NaTmS2 (R-3m): theory against experiment

Lattice constant c: calculated: PBEsol 19.6 Å | measured: 19.88 Å (α-NaFeO2 type, X-ray diffraction)
Volume: calculated: PBEsol 21.61 Å³/atom; r2SCAN+rVV10 21.5 Å³/atom; MACE-MPA-0 (machine-learned potential) 22.51 Å³/atom; r2SCAN 21.89 Å³/atom | measured: 21.88 Å³/atom (293 K, diffraction)
Lattice constant a: calculated: PBEsol 3.908 Å | measured: 3.916 Å (diffraction); 3.915 Å (α-NaFeO2 type, X-ray diffraction)